Ga4ScAlN6 in Cm, #8 (-3.6% axial strain along [001] at fixed cross-section) was studied in r2SCAN+D3(BJ)-ATM, where its calculated Eg^dir equals 3.130 eV.
Within TPSS, SnWO5 in Pm, #6 ([001]–[010] shear strain: +4.5%) (remark: doubtful: the cells may differ in a second way, such as a distortion that only some of them made, so their differences needn't come from the stated change) is found to have a calculated Eg^dir of 1.280 eV.
Within DFT-PBE, ordered ZnSi0.25Ge0.75N2 in P1, #1 (+2.4% axial strain along [010] at fixed cross-section) is found to have a calculated Eg^dir of 1.712 eV.
ordered Ga0.75Al0.25N in P-43m, #215 (under uniaxial strain of -1% in the [111] direction) was studied in optB88-vdW, where its calculated Eg^dir equals 2.385 eV. As measured, Ga0.75Al0.25N (alloy, P63mc) has a band gap of 3.95 eV (film, 106 nm, 300 K, spectroscopic ellipsometry).